{"formula": "Au2Cu2InSn", "sg": "I4mm", "case": "(100) surface, 8.0 Å film", "xc": "LDA", "E_vac − EF [eV]": 4.8}
{"formula": "Cu2Al3", "sg": "I4/mmm", "case": "(101) surface, 5.4 Å film", "xc": "r2SCAN", "calculated band gap [eV]": 0.0}
{"formula": "monoclinic HgCd2Mg2SSe4", "sg": "Pm", "xc": "LDA", "reciprocal of the direction-averaged inverse hole effective mass [m0]": 0.161}
{"formula": "monoclinic As2Se3", "sg": "P21/c", "xc": "PBE+D3(BJ)", "a-axis length [Å]": 4.056, "b-axis length [Å]": 9.677, "c [Å]": 12.81, "density [g/cm^3]": 5.368, "nearest-neighbor distance averaged over all atoms [Å]": 2.441, "lattice angle β of the conventional cell [deg]": 107.9, "observed": "a = 4.284 Å (X-ray diffraction, on the paper's own axes), density 4.85 g/cm³ (monoclinic, single crystal, 293 K)"}
{"formula": "trigonal Mg2CdZn3O6 (magnesium cadmium zinc oxide)", "sg": "P3m1", "xc": "r2SCAN", "compression modulus [GPa]": 175}
{"formula": "trigonal ScAlN2 (scandium aluminum nitride)", "sg": "P3m1", "case": "neutral vacant nitrogen site (Va_N) (next to 1 Al and 3 Sc), 36-atom supercell, referenced to the pure elements", "xc": "PET-OMat-S (machine-learned potential)", "ΔEf [eV]": 3.4}
{"formula": "trigonal Mo2W2Se7Te", "sg": "P3m1", "case": "neutral antisite tungsten on the molybdenum sublattice (W_Mo) (next to 3 Se and 3 Te), 36-atom supercell, referenced to the pure elements", "xc": "MACE-MPA-0+D3(BJ) (machine-learned potential)", "ΔEf [eV]": 0.4}
{"formula": "alpha-Ti", "case": "(11-20) slab, t_film = 8.8 Å", "xc": "PBEsol", "remark": "doubtful: it includes the strain energy of another functional's geometry", "E_surf [J/m^2]": 2.2, "observed": "Ti (P63/mmc): mean surface energy 1.7 J/m²"}
{"formula": "Ag2Cu2Al", "sg": "I4mm", "case": "neutral Al-on-Cu antisite (13-fold site), 25-atom cell", "xc": "PBEsol", "average outward displacement of the defect's nearest neighbors [Å]": 0.012, "largest host-atom relaxation distance [Å]": 0.073}
{"formula": "monoclinic Zn2Mg2STe3", "sg": "Cm", "xc": "PET-OMAD-S (machine-learned potential)", "ΔEf [eV/atom]": -0.7}
{"formula": "rhombohedral MgSiN2", "sg": "R3m", "xc": "PBE", "calculated max. energy gap near EF [eV]": 1.444, "calculated gap between the highest occupied and lowest unoccupied levels [eV]": 1.444, "observed": "MgSiN2 (wurtzite-type superstructure, orthorhombic, Pna21): band gap 5.6 eV (powder, X-ray absorption and emission spectroscopy)"}
{"formula": "tetragonal Mo3B2 (molybdenum boride)", "sg": "P4/mbm", "case": "(100) slab, t_film = 9.0 Å", "xc": "LDA", "average DOS within approximately ±0.2 eV of the Fermi level [states/eV per atom]": 0.483}
{"formula": "tetragonal MoGeSi", "sg": "I4mm", "case": "(100) slab, t_film = 4.9 Å", "xc": "PBE", "average DOS within approximately ±0.2 eV of the Fermi level [states/eV per atom]": 0.599}
{"formula": "B2 FeCo", "sg": "Pm-3m", "xc": "PBE", "net spin moment [μB/atom]": 2.3, "observed": "saturation moment per atom 2.5 μB (ordered CsCl type, 298 K, atomically ordered, approximate value)"}
{"formula": "monoclinic NbTiGe2Si2", "sg": "C2", "case": "(100) slab, t_film = 6.4 Å", "xc": "PBEsol", "average DOS within approximately ±0.2 eV of the Fermi level [states/eV per atom]": 0.567}
{"formula": "PtPdSi2", "sg": "Pmn21", "case": "(100) surface, 10.6 Å film", "xc": "PBEsol", "average DOS within approximately ±0.2 eV of the Fermi level [states/eV per atom]": 0.330}
{"formula": "tetragonal VNbO4 (vanadium niobium oxide)", "sg": "P-421m", "case": "(100) slab, t_film = 9.4 Å", "xc": "PBE", "nearest-neighbor distance averaged over all atoms [Å]": 1.906, "separation of the film's two opposite outermost atomic planes [Å]": 9.194, "shortest interatomic distance d_min [Å]": 1.855}
{"formula": "rhombohedral Nb-Fe compound Nb6Fe7", "sg": "R-3m", "xc": "PBEsol", "average DOS within approximately ±0.4 eV of the Fermi level [states/eV per atom]": 1.194, "spin polarization P close to the Fermi level [%]": -6.80, "highest spin moment of any atom [Bohr magnetons]": 1.239}
{"formula": "monoclinic SnGe2SeTe2", "sg": "Cm", "case": "(010) slab, t_film = 6.3 Å", "xc": "PBEsol", "nearest-neighbor distance averaged over all atoms [Å]": 2.652, "separation of the film's two opposite outermost atomic planes [Å]": 4.343, "shortest interatomic distance d_min [Å]": 2.350}
{"formula": "cubic NaLiSe (sodium lithium selenide)", "sg": "F-43m", "case": "(110) slab, t_film = 18.4 Å", "xc": "PBEsol", "remark": "doubtful: it includes the strain energy of another functional's geometry", "E_surf [J/m^2]": 0.4}
{"formula": "monoclinic CaBa2B2O6", "sg": "C2/m", "case": "(100) slab, t_film = 4.2 Å", "xc": "HSE06@PBE", "electron affinity [eV]": 1.2}
{"formula": "monoclinic Pd-Ni compound PdNi3", "sg": "P21/m", "case": "(010) slab, t_film = 5.4 Å", "xc": "PBEsol", "E_surf [J/m^2]": 2.3}
{"formula": "orthorhombic ThGe2 (thorium germanide)", "sg": "Cmcm", "case": "(001) slab, t_film = 9.9 Å", "xc": "r²SCAN+SOC", "remark": "doubtful", "average DOS within approximately ±0.2 eV of the Fermi level [states/eV per atom]": 0.477}
{"formula": "Si2GeO6", "sg": "C222", "xc": "LDA", "remark": "doubtful: the cell and its end members may not have kept one structure", "mixing enthalpy with respect to P6222 SiO2 and P6222 GeO2 [meV per atom]": 2.734}
{"formula": "trigonal In2GaSb3 (indium gallium antimonide)", "sg": "P3m1", "case": "(11-20) slab, t_film = 4.5 Å", "xc": "RPBE+D3", "electron affinity [eV]": 3.4}
{"formula": "Hf2Zr2C3N", "sg": "R-3m", "case": "neutral C vacancy (next to 6 Zr), 32-atom cell", "xc": "PBEsol", "average outward displacement of the defect's nearest neighbors [Å]": 0.065, "largest host-atom relaxation distance [Å]": 0.065}
{"formula": "orthorhombic Pd2GeSi", "sg": "Pmn21", "case": "(100) slab, t_film = 5.2 Å", "xc": "PBE", "average DOS within approximately ±0.2 eV of the Fermi level [states/eV per atom]": 0.401}
{"formula": "galena (PbS)", "sg": "Fm-3m", "case": "(001) surface, 6.0 Å film", "xc": "PBE", "calculated band gap [eV]": 1.7, "observed": "bulk PbS (Fm-3m): band gap 0.41 eV (bulk)"}
{"formula": "trigonal Zn2Cd2S3Te", "sg": "P3m1", "case": "antimony incorporated on the tellurium sublattice (Sb_Te), 1 in every 4 substituted", "xc": "PBE", "remark": "doubtful: the moment doesn't fit the electron count, so bands are partly filled on this k-mesh", "net spin magnetization integrated over the cell [Bohr magnetons]": 0.670, "highest spin moment of any atom [Bohr magnetons]": 0.144}
{"formula": "t-ZrO2", "case": "(100) slab, t_film = 8.9 Å", "xc": "HSE06@PBE", "calculated minimum direct band gap [eV]": 4.924, "observed": "ZrO2 (tetragonal, P42/nmc): smallest direct gap 5.87 eV (film, nanostructure, 5 nm layers in Al2O3 nanolaminate, Al2O3 absorption subtracted, optical transmission and reflection)"}
{"formula": "WMoO4", "case": "Ru substituting for Mo in a sheet, 1 in 6", "xc": "HSE06@PBE", "calculated gap between the highest occupied and lowest unoccupied levels [eV]": 1.404}
{"formula": "cubic AlN", "sg": "F-43m", "case": "(110) slab, t_film = 9.3 Å", "xc": "PBEsol", "ionization potential (IP) [eV]": 5.7, "observed": "AlN (P63mc): ionisation energy 9.5 eV (air-exposed epitaxial film, unchanged after sputter and anneal, synchrotron ARUPS)"}